Calculated properties

manganese tungsten boride MnWB4 [Immm, #71]; PET-OMat-S (machine-learned potential); formation energy from the elements -0.21 eV/atom
Sc-Pd-Ru compound Sc3Pd2Ru [P4/mmm, #123]; HSE06 hybrid DFT; average volume per atom 17.3 Å³/atom
Y3InS6 [R3]; r2SCAN meta-GGA; εs 16.6
barium strontium oxide BaSr5O6 [P-62m, #189]; r²SCAN+D3(BJ); average volume per atom 17.3 Å³/atom
strontium silver arsenide Sr4AgAs [P2/m, #10]; rVV10; average nearest-neighbor distance at the 3-coordinate Sr site 3.162 Å
orthorhombic tridymite (SiO2) [C2221], +2% biaxial strain in the (100) plane, other dimensions held; HISS; calculated lowest direct band-gap energy E_dir 8.238 eV; vs experimental value: unstrained SiO2 (P42/mnm): optical gap = 8.75 eV (single crystal, 290 K, optical absorption threshold)
Zr-Zn compound ZrZn [Pnma, #62]; HSE06 hybrid DFT; calculated band gap Eg 0.00 eV
Cs2PoI6 [I4/m, #87], (001) plane strained biaxially by +1.5%; HSEsol; calculated band gap Eg 2.22 eV
scandium aluminum nitride Sc2AlN3 [Immm, #71], [010] axis strained uniaxially by +3.6%; r2SCAN meta-GGA; elastic strain energy 11.07 meV atom⁻¹; uniaxial stress (+ tensile, − compressive) 9.093 GPa
Ca-La-Ag-Cu compound CaLaAgCu [F-43m, #216]; HSEsol; density of electronic states g(E) within roughly 0.2 eV on either side of the Fermi level 0.723 states/eV per atom; mean Fermi speed 4.694 10⁵ m/s
Ta-Pt compound TaPt5 [C2/m, #12], (001) plane strained biaxially by -1.5%; r2SCAN meta-GGA; lattice parameter a 8.854 Å; cell parameter along the b axis 3.839 Å; lattice constant c 5.708 Å; crystal density 20.86 g/cc; mean distance to the closest neighbouring atom 2.729 Å; min. Pt–1NN distance 2.723 Å
potassium lutetium niobium oxide KLu2NbO6 [C2/m, #12]; r2SCAN meta-GGA; lattice parameter a 12.13 Å; cell parameter along the b axis 5.489 Å; lattice constant c 8.372 Å; crystal density 7.155 g/cc; mean distance to the closest neighbouring atom 2.066 Å; conventional unit-cell parameter β 105.7 degrees